{"compound": "TaSbSe5", "space_group": "I4mm, tetragonal", "method": "DFT (PBE)", "volume [Å³/atom]": 47.0}
{"compound": "Ag2Au2PdSb", "space_group": "P-4m2, tetragonal", "method": "DFT-LDA", "volume [Å³/atom]": 19.9}
{"compound": "VRuO4", "space_group": "Cmmm, orthorhombic", "system": "+0.5% biaxial strain in the (001) plane", "method": "PBEsol+U", "volume [Å³/atom]": 10.1}
{"compound": "Ga3N2P", "space_group": "P3m1, trigonal", "method": "MACE-MPA-0 (machine-learned potential)", "volume [Å³/atom]": 14.3}
{"compound": "cubic TiBaO3", "system": "+1.5% uniaxial strain along [111]", "method": "rigid-ion Morse (force field)", "volume [Å³/atom]": 12.9, "experiment": "unstrained TiBaO3 (Pm-3m): volume 12.87 Å³/atom (diffraction)"}
{"compound": "ReBeN2", "space_group": "P63/mmc, hexagonal", "method": "r2SCAN meta-GGA", "volume [Å³/atom]": 8.3}
{"compound": "ordered Ge0.5Si0.5O2", "space_group": "C2221, orthorhombic", "system": "+1% uniaxial strain along [001]", "method": "DFT (PBE)", "volume [Å³/atom]": 15.4}
{"compound": "Au", "space_group": "Fm-3m, cubic", "method": "PW91", "volume [Å³/atom]": 18.2, "experiment": "volume 16.96 Å³/atom (diffraction)"}
{"compound": "Ruddlesden-Popper TiSr2O4", "space_group": "I4/mmm, tetragonal", "system": "-0.75% biaxial strain in the (100) plane", "method": "r2SCAN meta-GGA", "volume [Å³/atom]": 13.5, "experiment": "unstrained TiSr2O4 (I4/mmm): volume 13.58 Å³/atom (diffraction)"}
{"compound": "Al2CuAg2Ir", "space_group": "P-4m2, tetragonal", "system": "at 16 GPa", "method": "MACE-MPA-0 (machine-learned potential)", "volume [Å³/atom]": 16.2}
{"compound": "ZnHgCdSe3", "space_group": "Imm2, orthorhombic", "system": "-1.5% uniaxial strain along [100]", "method": "DFT (PBEsol)", "volume [Å³/atom]": 26.2}
{"compound": "Sn2GeSiO8", "space_group": "P2/m", "system": "+4.5% biaxial strain in the (001) plane", "method": "rigid-ion Morse (force field)", "volume [Å³/atom]": 10.9}
{"compound": "GeHf5N8", "space_group": "Pm, monoclinic", "method": "DFT (PBE)", "volume [Å³/atom]": 15.5}
{"compound": "face-centered cubic Ir", "system": "at 10 GPa", "method": "DFT (PBE)", "volume [Å³/atom]": 14.1, "experiment": "Ir (Fm-3m) at ambient pressure: volume 14.15 Å³/atom (diffraction)"}
{"compound": "Ga2In3P2As3", "space_group": "R3m, rhombohedral", "system": "-0.5% biaxial strain in the (0001) plane", "method": "r2SCAN meta-GGA", "volume [Å³/atom]": 24.9}
{"compound": "wurtzite CdSe", "space_group": "P63mc, hexagonal", "method": "CHGNet 0.3.0 (machine-learned potential)", "volume [Å³/atom]": 29.9, "experiment": "volume 28.05 Å³/atom (diffraction)"}
{"compound": "TaNbSe5", "space_group": "Cm", "system": "-3% uniaxial strain along [001]", "method": "MACE-MPA-0 (machine-learned potential)", "volume [Å³/atom]": 33.2}
{"compound": "ordered Mg0.5Zn0.5O", "space_group": "C2/m, monoclinic", "system": "-2.4% uniaxial strain along [100]", "method": "DFT (PBEsol)", "volume [Å³/atom]": 9.4}
{"compound": "MgNaAs", "space_group": "P4/nmm, tetragonal", "system": "+1.5% uniaxial strain along [001]", "method": "DFT (PBE)", "volume [Å³/atom]": 23.6, "experiment": "unstrained MgNaAs (P4/nmm): volume 23.26 Å³/atom (diffraction)"}
{"compound": "Mn2TiB6", "space_group": "R-3m, rhombohedral", "method": "DFT (PBE)", "volume [Å³/atom]": 8.0}
{"compound": "TiLa2PbO6", "space_group": "R32, rhombohedral", "system": "at 6 GPa", "method": "CHGNet 0.3.0+D3(BJ) (machine-learned potential)", "volume [Å³/atom]": 15.8}
{"compound": "Sc2InHf2N5", "space_group": "R-3m", "system": "at 12 GPa", "method": "r2SCAN meta-GGA", "volume [Å³/atom]": 12.1}
{"compound": "cubic perovskite SrFeO3", "space_group": "Pm-3m", "system": "spins alternating (110) planes", "method": "DFT (PBEsol)", "volume [Å³/atom]": 11.1}
{"compound": "Mo6TaTi", "space_group": "P4/mmm, tetragonal", "system": "at 6 GPa", "method": "rSCAN", "volume [Å³/atom]": 15.5}
{"compound": "Mn2Ir3Ni3", "space_group": "P4mm", "method": "r2SCAN meta-GGA", "volume [Å³/atom]": 12.6}
{"compound": "WTi2C3", "space_group": "I4/mmm, tetragonal", "method": "DFT (PBE)", "volume [Å³/atom]": 10.2}
{"compound": "ordered Ge0.75Sn0.25", "space_group": "P2/m, monoclinic", "method": "GFN1-xTB (tight binding)", "volume [Å³/atom]": 26.1}
{"compound": "Co3PtSi4", "space_group": "R3, rhombohedral", "method": "r2SCAN meta-GGA", "volume [Å³/atom]": 11.5}
{"compound": "ordered Mg0.5Hg0.5Se5", "space_group": "C2/m, monoclinic", "method": "DFT (PBEsol)", "volume [Å³/atom]": 24.3}
{"compound": "Nb4BPTe2", "space_group": "P-3m1, trigonal", "system": "+0.75% biaxial strain in the (0001) plane", "method": "DFT (PBE)", "volume [Å³/atom]": 18.2}
{"compound": "Ga2In4P3As3", "space_group": "Cm, monoclinic", "system": "-1.5% uniaxial strain along [001]", "method": "MACE-MPA-0 (machine-learned potential)", "volume [Å³/atom]": 26.0}
{"compound": "L12 Fe3Ge", "method": "DFT (PBE)", "volume [Å³/atom]": 12.0, "experiment": "Fe3Ge (P63/mmc): volume 12.21 Å³/atom (diffraction)"}